Simulation summary

compound  space group  system  functional  remark  result
MnZr(BO3)2  R-3  (0001) surface  r2SCAN+U  -  specific surface energy 0.91 J/m^2
Na3SbTe3  P213  -  DFT-HSE06  -  calculated VBM–CBM gap 2.08 eV
monoclinic VZnBiCaO₆  P2₁/m  -  DFT-r2SCAN  -  ρ 5.25 g/cc; ΔE vs. competing phases 41 meV atom⁻¹; energy of cohesion 5.06 eV per atom
hexagonal Ba₂SrH₆ (barium strontium hydride)  P-62m  -  DFT-r2SCAN  -  ρ 4.02 g/cc; ΔE vs. competing phases 5 meV atom⁻¹; energy of cohesion 2.85 eV per atom
TaNi  Cmcm  -  DFT-r2SCAN  -  spin polarization of the current (negative for minority spin) 0.00 %; min. plasma freq. over all directions 2.82 eV; ωp (maximum over directions) 4.02 eV; ρλ product 12.3 10⁻¹⁶ Ω m²; ρλ along the best axis 10.1 10⁻¹⁶ Ω m²; product of bulk resistivity and mean free path along the least favourable axis 19.0 10⁻¹⁶ Ω m²
trigonal Nb₃Mo₁₈Tc₄S₄₇ (niobium molybdenum technetium sulfide)  P3  (0001) surface  r2SCAN+rVV10  -  specific surface energy 0.20 J/m^2
trigonal Sn₂Cd₃TeI₆Br₂  P-3m1  -  r2SCAN+rVV10  -  formation energy -0.66 eV per atom
cubic Sc₃ZrAs₄ (scandium zirconium arsenide)  Pm-3m  (100) surface  DFT-r2SCAN  on the ScAs side of (100), next to As and Sc  r2SCAN dissociative adsorption energy of H₂ (adjacent fragments) 1.89 eV
monoclinic LaAcO₄  C2/m  -  DFT-HSE06  -  calculated smallest direct gap 5.33 eV
cubic Sr₃La₅Al₈O₂₄ (strontium lanthanum aluminum oxide)  Pm-3m  -  DFT-r2SCAN  -  formation energy -3.33 eV per atom
hexagonal IrSb (iridium antimonide)  P6₃/mmc  (20-21) surface  DFT-r2SCAN  -  work function φ 4.65 eV
orthorhombic Li₄TaN₃ (lithium tantalum nitride)  Ibca  (010) surface  RPBE  -  RPBE ΔE_ads(*H) 0.19 eV
orthorhombic Ti₈C₂N₅  Immm  -  DFT-r2SCAN  -  magnetic moment 0.00 Bohr magnetons per atom
tetragonal Cu₂SO₄  I4₁/a  -  r2SCAN+U+rVV10  -  magnetic moment 0.00 Bohr magnetons per atom
orthorhombic Ba-Y-Ga compound BaY₄Ga₄  Pmmn  -  r2SCAN+rVV10  the magnetic order is undecided  magnetic moment 0.10 Bohr magnetons per atom
orthorhombic Ga₂ZnSiN₄  Pmn2₁  -  DFT-r2SCAN  -  formation energy -0.80 eV per atom
orthorhombic YGe₃ (yttrium germanide)  Cmcm  -  DFT (LDA)  -  magnetic moment 0.00 Bohr magnetons per atom
GdScWO6  P321  -  BEEF-vdW  the magnetic order is undecided  magnetic moment 0.26 Bohr magnetons per atom
monoclinic RhAgP₂O₇  P2₁/c  -  r2SCAN+D4  -  formation energy -1.77 eV per atom
orthorhombic CsAuC₈ (cesium gold carbide)  Pmmm  (001) surface  r2SCAN+rVV10  perhaps lowered by a distortion  specific surface energy 0.34 J/m^2
monoclinic Ca₇Sc₂O₁₀ (calcium scandium oxide)  C2/m  (201) surface  DFT-r2SCAN  -  specific surface energy 0.83 J/m^2
Sn(PO4)(OH)·H2O  P21/c  -  DFT-r2SCAN  -  elastic shear modulus 35 GPa; Young's modulus of elasticity 89 GPa
tetragonal HgCdZn₂Te₄ (mercury cadmium zinc telluride)  I-4  -  G0W0 from r2SCAN (with r2SCAN's spin-orbit coupling added)  -  calculated smallest direct gap from G0W0 with spin-orbit coupling 1.31 eV; calculated difference between the direct and fundamental band gaps (G0W0+SOC) 0.00 eV
triclinic Al₆GeTcSi₁₆O₄₈  P1  pH: 7  a Pourbaix diagram (r2SCAN+rVV10, with tabulated energies of ions and oxides)  -  aqueous decomposition free energy ΔG_pbx at 1.23 V and pH 7 0.15 eV per atom; fraction of non-O, non-H atoms dissolved or released as gas at pH 7 and 1.23 V 58 %; volume of O-bearing solid corrosion products normalized to the volume of material consumed (pH 7, 1.23 V) 0.4
tetragonal TlCu₂VO₅ (thallium copper vanadium oxide)  P4mm  -  r2SCAN+U+rVV10  -  formation energy -1.33 eV per atom
monoclinic RaHfSe₃ (radium hafnium selenide)  C2/m  -  DFT-r2SCAN  -  ρ 7.15 g/cc; ΔE vs. competing phases -16 meV atom⁻¹; energy of cohesion 4.97 eV per atom
cubic Ca₃CoO₄ (calcium cobalt oxide)  I-43m  -  DFT-r2SCAN  -  V/N 12.6 Å³ per atom
cubic La₃PbC (lanthanum lead carbide)  Pm-3m  -  r2SCAN+rVV10  -  ρ 7.44 g/cc; ΔE vs. competing phases -29 meV atom⁻¹; energy of cohesion 5.28 eV per atom; electronic density of states at the Fermi level N(EF) 0.49 per eV per atom
orthorhombic Bi₁₂NiGa₁₁O₄₈ (bismuth nickel gallium oxide)  Cmmm  -  DFT-HSE06  -  formation energy -1.13 eV per atom
ZnBe4Se4S  P21  (10-1) surface  r2SCAN+rVV10  -  specific surface energy 0.64 J/m^2
monoclinic Ca₃PbSe₄ (calcium lead selenide)  P2/c  As incorporated on the Se sublattice  the study of a defect (r2SCAN, against HSE06's band edges, with one trapped carrier's self-interaction removed)  -  mid-gap defect formation energy in the most favourable chemical-potential limit 0.63 eV
monoclinic HgH₂F₂O  P2₁  -  r2SCAN+rVV10  -  bulk modulus B0 44 GPa